Simulation summary

Formula, Space group, Functional, Remark, Result, experimental value
orthorhombic SnAg2Te3, "Cmc2_1, no. 36", DFT (r2SCAN), -, density 5.896 g/cm³; mean distance to the nearest neighbour 2.768 Å; lattice constant a 13.65 Å; lattice constant b 7.881 Å; lattice constant c 7.513 Å; mean distance from the Sn site to its 4 nearest neighbours 2.800 Å, -
rhombohedral LiN3, "R-3m, no. 166", DFT (LDA), without LO-TO splitting, highest zone-center phonon frequency 2272 cm-1, LiN3 (C2/m): highest zone-centre phonon 2092 cm⁻¹ (infrared-active asymmetric azide stretch)